Computed values

r2SCAN meta-GGA run on Cr3Pt2N2 (P-3m1) finished: density = 12.01 g/cm³, energy above competing phases = 154 meV/atom, cohesive energy = 5.00 eV/atom, states at Fermi level = 0.48 per eV per atom
r2SCAN meta-GGA run on Ba1 Nb1 O6 Sb1 (P312, trigonal) finished: computed band gap = 3.06 eV
r2SCAN meta-GGA run on Cu₃Al₁₀Se₁₇ (copper aluminum selenide) (C2, monoclinic) (remark: the magnetic order is undecided) finished: net moment = 0.03 μB per atom
an optimally tuned hybrid (PBE-based) run on As2 Mg2 O7 (P2₁/c, monoclinic) finished: tuned share of exact exchange at short range = 32.9 %, spread of the Wannier function that it's tuned on = 0.85 Å²
GGA-PBEsol run on Al1 O1 Sn1 Ti5 W1 (Pmn2₁, orthorhombic) finished: volume = 15.1 Å³ per atom
r2SCAN meta-GGA run on Ba3 Br1 Ca4 Cl1 H12 (P6̄, hexagonal) finished: shear modulus = 22 GPa, Young's modulus = 57 GPa
r2SCAN meta-GGA run on Y₃Pt intermetallic (Pnma, orthorhombic) finished: net moment = 0.14 μB per atom
r2SCAN meta-GGA run on Hf₂MnIr intermetallic (Amm2, orthorhombic), (001) facet finished: surface energy = 1.66 J/m²
r2SCAN meta-GGA run on Co₂Pt₃Cd intermetallic (P4/mmm, tetragonal) finished: energy of formation = -0.18 eV per atom
r²SCAN+U run on CuMg₄O₅ (copper magnesium oxide) (C2/m, monoclinic) finished: net moment = 0.00 μB per atom
r2SCAN meta-GGA run on InPaO₄ (indium protactinium oxide) (P2/c, monoclinic), neutral oxygen-site vacancy (V_O), O-rich finished: defect formation energy = 4.58 eV
HSE06 hybrid DFT run on CuAlHf₂N₄ (copper aluminum hafnium nitride) (P3m1, trigonal) finished: computed least direct gap = 2.39 eV, computed band gap with spin-orbit coupling = 2.07 eV
the study of adsorption in HSE06+D4 (starting from r²SCAN's structures) run on LiTaO3 (Pnma), (011) surface finished: adsorption energy of CO by HSE06+D4 = -0.41 eV
r2SCAN meta-GGA run on Au1 Cl1 Mg2 O2 (R3̄m, rhombohedral) finished: volume = 14.5 Å³ per atom
HSE06 hybrid DFT run on PdF₂ (palladium fluoride) (Pbcn, orthorhombic) finished: computed least direct gap = 3.53 eV, computed band gap with spin-orbit coupling = 3.31 eV, density = 5.72 g/cm³, energy above competing phases = 12 meV/atom [experiment: PdF2 (tetragonal, P42/mnm): density 5.8 g/cm³]
r2SCAN meta-GGA run on ThNi2 (P6/mmm) finished: density = 10.68 g/cm³, energy above competing phases = 36 meV/atom, cohesive energy = 5.45 eV/atom, states at Fermi level = 1.08 per eV per atom
G0W0 from r²SCAN run on Ba6 F17 Li4 Mg2 N1 (Cmmm, orthorhombic) finished: computed band gap by G0W0 = 4.19 eV
r²SCAN+rVV10 run on Na₂PdPtIn intermetallic (Cc, monoclinic) finished: net moment = 0.00 μB per atom
an independent-particle absorption spectrum (r²SCAN, shifted to HSE06's gap) run on Ca1 Li1 Mg2 N4 Sc1 Sr1 (P2₁/m, monoclinic), gap: HSE06, wavelength: 589, thickness: 500 finished: computed height of the onset of absorption above the band gap = 0.29 eV, refractive index at 589 nm = 2.33, birefringence at 589 nm = 0.104
r²SCAN+rVV10 run on Cu5 Na1 Si5 Sr3 Th2 (R3m, rhombohedral) (remark: the magnetic order is undecided) finished: net moment = 0.04 μB per atom
r2SCAN meta-GGA run on NiIr₇ intermetallic (Fm3̄m, cubic) finished: shear modulus = 209 GPa, Young's modulus = 524 GPa
r²SCAN+D4 run on ZnMoTeO6 (P21212), (001) surface finished: ionization potential = 8.18 eV
r2SCAN meta-GGA run on Bi2 O6 Te1 (P4₂/mnm, tetragonal) finished: computed band gap = 1.96 eV
r²SCAN+rVV10 run on O2 Si1 (C2/m, monoclinic) finished: volume = 14.6 Å³ per atom [experiment: O2 Si1 (P3221): volume 12.54 Å³/atom (diffraction)]